Computed values

According to PET-OMat-S (machine-learned potential), ordered Hf0.5Zr0.5O2 [I4_1/a] ((001) in-plane biaxial strain of +3%, no out-of-plane cell relaxation) has an energy difference ΔE with respect to the unstrained lattice of 34.18 meV/atom and an average in-plane stress (σ_xx + σ_yy)/2 (tensile > 0) of 14.89 GPa.
At the GGA-PBEsol level, WMo2Pt6 [C2/m] shows a cell volume per atom of 14.9 Å³/atom.
At the GGA-PBEsol level, CrTaN2 [P4/mmm] shows a calculated density of 11.20 g/cm^3, an avg. NN distance r_NN of 2.109 Å, a unit cell dimension a of 3.029 Å, a cell length c of 4.219 Å and an average of the 6 shortest interatomic distances from the Ta site of 2.131 Å.
At the LDA level, PtFe [Pm-3m] (remark: not the ground state) shows a cell volume per atom of 13.2 Å³/atom. In the lab, PtFe (P4/mmm) shows a volume of 13.80 Å³/atom (diffraction).
According to MACE-MPA-0 (machine-learned potential), Sn2Ge2TeO [P4mm] (remark: without LO-TO splitting) has a maximum zone-center phonon frequency (no LO-TO splitting) of 184 cm^-1.
At the PBE+D3 level, BaSi2 [P6/mmm] shows a near-Fermi-level density of states (DOS, window half-width ≈ 0.2 eV) of 0.591 states/eV per atom and a Fermi velocity averaged over the Fermi surface of 5.537 10⁵ m/s.
At the GGA-PBEsol level, Mn4N [Pm-3m] shows a unit cell dimension a of 3.685 Å, a calculated density of 7.756 g/cm^3 and an avg. NN distance r_NN of 1.995 Å. When Mn4N (Pm-3m) is measured, a = 3.86 Å (ε, face-centered cubic) and the density is 6.76 g/cm³ (X-ray).
According to GGA-PBEsol, GdFeO3 [Pm-3m] (at 20 GPa) has a cell volume per atom of 9.7 Å³/atom. Experimentally, GdFeO3 (Pnma) at ambient pressure has a volume of 11.50 Å³/atom (diffraction).
According to HSEsol, cubic perovskite BaRuO3 [Pm-3m] has a magnetization M of 0.43 μB/atom. Experiment gives it a saturation moment per atom of 0.16 μB (3C cubic perovskite).
At the r²SCAN level, Mg2GeSnO6 [Cc] shows a shortest Ge–X distance (X in the first shell) of 1.740 Å and a longest center-to-vertex distance in the Ge coordination polyhedron of 1.807 Å.
At the LDA level, CoCuIn [P3m1] (+0.5% biaxial strain in the (0001) plane) shows a cell volume per atom of 13.3 Å³/atom.
At the GGA-PBEsol level, wurtzite CdSe (-0.75% (0001) biaxial strain) (remark: without LO-TO splitting) shows a maximum zone-center phonon frequency (no LO-TO splitting) of 187 cm^-1.
According to GFN1-xTB (tight binding), 4H-SiC (+1.6% (11-20) biaxial strain) has an effective mass of electrons of 0.54 m_e. In the lab, unstrained SiC (4H, P63mc) shows an electron mass of 0.36 m_e (300 K).
At the PBE+D3(BJ) level, VNb3S4Se4 [P-3m1] (-2% biaxial strain in the (0001) plane) shows a magnetization M of 0.04 μB/atom.
According to GGA-PBE, ReSTe [F-43m] has a unit cell dimension a of 10.18 Å, a calculated density of 8.703 g/cm^3 and an avg. NN distance r_NN of 2.507 Å. Experiment gives it a = 10.057 Å (diffraction).
According to GGA-PBEsol, ordered GaP0.5As0.5 [Cm] has an effective mass of electrons of 0.07 m_e.
According to HSE, WMoS2Te2 [P3m1] has a theoretical band gap of 0.92 eV.
At the GW (G₀W₀@PBE) level, BaPbSn2O6 [Amm2] shows a theoretical direct gap E_g,dir of 2.389 eV.
At the PET-OMat-S (machine-learned potential) level, HfTaVC2 [R3m] shows a ΔH_f of -0.59 eV/atom.
According to GGA-PBEsol, Ta5TiC3N3 [Imm2] has a cell volume per atom of 11.5 Å³/atom.
According to GLLB-SC, Li8GeO6 [R-3] (+0.8% (0001) biaxial strain) has an effective mass of electrons of 0.73 m_e.
At the PET-MAD-S 1.6 (machine-learned potential) level, anti-NiAs-type NbN shows a lowest optical-branch frequency at the BZ center (negative for an imaginary mode) of 174.6 cm^-1.
According to BLYP, Pd2Si [Fm-3m] (+1.5% biaxial strain in the (001) plane, other dimensions held) (remark: without LO-TO splitting) has a maximum zone-center phonon frequency (no LO-TO splitting) of 249 cm^-1.
According to HSE, CuAu-I ordered In0.5Ga0.5As (at 3 GPa) has a theoretical band gap of 1.01 eV. When In0.5Ga0.5As (alloy, F-43m) is measured, the band gap is 0.72 eV (polycrystal, 300 K, direct, n = 5e16 to 2.5e18 cm-3, photoconductivity).